LuO₁₆ScTa₄Y₂ (C2); SCAN (remark: doubtful: it includes the strain energy of another functional's geometry); mixing enthalpy with respect to C2 YScTa₂O₈ and C2 YLuTa₂O₈: 0.695 meV/atom
CSi₉ (Imm2); LDA; near-Fermi-level density of states (DOS, window half-width ≈ 0.2 eV): 0.037 states/eV per atom
(100) O₆SnSr₂Zr surface (I4/m), thickness t = 11.6 Å; PBE; mean nearest-neighbor separation: 2.145 Å; vertical distance between the film's topmost and bottommost nuclei: 10.83 Å; min. internuclear distance: 1.935 Å
BiSbTe₃ (R3m); optB86b-vdW (remark: doubtful: the gap is so narrow that the bands may be crossed or inverted); calculated E_gap: 0.1 eV
tungsten disulfide (P6₃/mmc), nanosheet, 5 ML; HSE06@PBE; E_vac − E_CBM: 3.8 eV [measured: WS2 (R3m): electron affinity = 3.62 eV (film, 1 layer, inverse photoemission with UPS)]
LaNi2Ge2 (I4/mmm), (100) surface, 8.3 Å film; LDA; work function Φ: 4.2 eV
MgS₆Zn₅ (P31m); PBEsol; orientationally averaged electronic relative permittivity ε_r,∞: 5.638; directionally averaged long-wavelength refractive index: 2.374; refractive index difference n_e − n_o: 0.021
SiGe5C6 (P31m); r2SCAN; calculated minimum direct band gap: 0.828 eV